First-principles data

CoCuInSb (P2/m); SevenNet-0 (machine-learned potential); volume 18.1 Å³ per atom
TaCo<sub>4</sub>Al<sub>5</sub> (P4/mmm); HSE06; volume 12.2 Å³ per atom
CaFeAuSi<sub>2</sub> (I-4m2); r2SCAN (remark: not the ground state; doubtful); volume 17.6 Å³ per atom
AuNiP (P4/nmm); r2SCAN; volume 14.4 Å³ per atom
HfTiZr<sub>2</sub>Ta<sub>4</sub>Ge<sub>4</sub> (P4mm), under uniaxial strain of +2% in the [100] direction; PBEsol; volume 17.8 Å³ per atom
MnFeCo<sub>3</sub>Ni<sub>3</sub> (Cccm), (001) biaxial strain, ε = -1%; PBEsol; volume 10.5 Å³ per atom
Ir3Si (I4/mcm), +4.5% biaxial strain in the (001) plane; MS1; volume 14.1 Å³ per atom
ordered HgSe<sub>0.8</sub>Te<sub>0.2</sub> (R3m), (0001) biaxial strain, ε = -1.5%; PET-MAD-S 1.6 (machine-learned potential); volume 30.4 Å³ per atom
In<sub>4</sub>GaAlAs<sub>6</sub> (Cm), (001) biaxial strain, ε = -1.6%; r2SCAN; volume 25.9 Å³ per atom
RbGaP (C2/m); PET-MAD-S 1.6 (machine-learned potential); volume 25.5 Å³ per atom
Ni3Ag2Cu2 (C2/m); HSE12s (remark: doubtful: the cell isn't fully relaxed); volume 14.1 Å³ per atom
HfZrPt<sub>12</sub>In<sub>2</sub> (I4/mmm), (110) biaxial strain, ε = +3%; HSE12s; volume 16.3 Å³ per atom
Ag<sub>2</sub>Li<sub>2</sub>TiS<sub>4</sub> (I-42m), under uniaxial strain of +2% in the [001] direction; HSE06; volume 21.4 Å³ per atom
MgNiPI (Pmm2); LDA; volume 23.5 Å³ per atom
ordered In<sub>2</sub>Se<sub>0.5</sub>S<sub>0.5</sub> (R-3m); MACE-MPA-0 (machine-learned potential); volume 28.1 Å³ per atom
CrSiO3 (Pmma), spins parallel; optB86b-vdW+U; volume 12.2 Å³ per atom
LaInBi<sub>2</sub> (P6/mmm); PBEsol; volume 31.2 Å³ per atom
PtNiCu3Al5 (P4mm); BEEF-vdW; volume 13.5 Å³ per atom
K<sub>2</sub>PbMo<sub>2</sub>O<sub>8</sub> (R-3m); MACE-MPA-0 (machine-learned potential); volume 18.0 Å³ per atom
MoOs<sub>3</sub> (Pmmn), (100) biaxial strain, ε = -0.75%; r2SCAN; volume 14.2 Å³ per atom
SrZrFe4Ge4 (C2/m); PBEsol; volume 16.0 Å³ per atom
ScIr<sub>2</sub>Al (Fm-3m); mBEEF; volume 14.7 Å³ per atom
CaSc<sub>2</sub>FeO<sub>6</sub> (R-3); PET-OMat-S (machine-learned potential); volume 12.7 Å³ per atom
Zr2WAg (P4/mmm); PBEsol; volume 18.9 Å³ per atom
Sc<sub>5</sub>SiSe<sub>4</sub>S (C2/m), (001) biaxial strain, ε = -2%; PET-OMAD-S (machine-learned potential); volume 20.2 Å³ per atom
Cd<sub>3</sub>Hg<sub>2</sub>ZnS<sub>6</sub> (P3m1); HSE06; volume 24.8 Å³ per atom
C<sub>7</sub>H<sub>8</sub>Te (P2<sub>1</sub>); rVV10; volume 11.2 Å³ per atom
wurtzite BeO (P63mc), -3.6% uniaxial strain along [1-100]; MS1; volume 6.7 Å³ per atom; vs experiment: unstrained BeO (P63mc): volume = 6.90 Å³/atom (diffraction)
TiSb<sub>3</sub>P (Pm); optPBE-vdW; volume 25.0 Å³ per atom
PtN<sub>2</sub> (Pa-3), (111) biaxial strain, ε = -1.5%; PET-MAD-S 1.6 (machine-learned potential); volume 9.2 Å³ per atom
K2NaTa3O9 (P-3m1), -2.4% biaxial strain in the (0001) plane; HSE06; volume 12.2 Å³ per atom
HfO<sub>2</sub> (P4<sub>2</sub>/nmc), under uniaxial strain of -0.8% in the [110] direction; PBEsol; volume 10.7 Å³ per atom; vs experiment: unstrained HfO2 (P21/c): volume = 11.53 Å³/atom (diffraction)